Simulation summary

According to DFT-r2SCAN, Au7Ni2In2 (C2/m) has a theoretical band gap of 0.00 eV.
According to DFT-HSE06, CaPbTl₂Se₂Br₂ (R3m) (shear strain of +3.6% between the [0001] and [112̄0] directions) has a theoretical band gap of 1.66 eV.
According to HSE06+D3, silicon tetrachloride (SiCl₄) (C2/c) (remark: doubtful: two programs disagree under rev-vdW-DF2) has a theoretical band gap of 7.21 eV.
At the DFT-HSE06 level, LaIrAs (I41md) (-4.5% uniaxial strain along [100]) shows a theoretical band gap of 0.00 eV. When unstrained LaIrAs (I41md) is measured, the band gap is 0 eV (a metal, no gap).
At the M06-SX level, Ga₂Al₄N₅As (P3m1) shows a theoretical band gap of 0.00 eV.
At the DFT (LDA) level, HfZr₂TiO₈ (C222) (+3% (010) biaxial strain) shows a theoretical band gap of 2.65 eV.
At the DFT-PBEsol level, CsLaSTe (R3m) (under biaxial strain of -3.6% in the (0001) plane, other dimensions fixed) shows a theoretical band gap of 1.19 eV.
According to DFT-HSE06, BaAg₂GeSSe₃ (Cm) has a theoretical band gap of 1.11 eV.
At the r2SCAN+rVV10 level, Sc₆GeTe₄S (C2/m) shows a theoretical band gap of 0.00 eV.
According to DFT-r2SCAN, Au₄Sn (I4/m) has a theoretical band gap of 0.00 eV.
According to rMS-RPBEl, VRuGa (P6₃/mmc) (in the unit cell of VNiGa) has a theoretical band gap of 0.00 eV.
At the DFT-r2SCAN level, MgBi₂O₆ (P4₂/mnm) (+1.5% axial strain in the [110] direction) shows a theoretical band gap of 0.00 eV. In experiments on unstrained MgBi2O6 (P42/mnm), the band gap is 1.8 eV (powder, optical band gap).